Computed values

compound & symmetry & functional & result & observed \\
\hline
Cd2Ge2AsP3 & C2 & evGW@r²SCAN & calculated band gap 1.4 eV & - \\
SrN$_{2}$ & I4/mmm, No. 139 & DFT-r2SCAN & lattice constant a 3.806 Å; lattice constant c 6.272 Å; density 4.227 g/cm³; mean distance to the nearest neighbour 1.667 Å & a = 3.805, c = 6.296 Å (298 K, powder X-ray diffraction) \\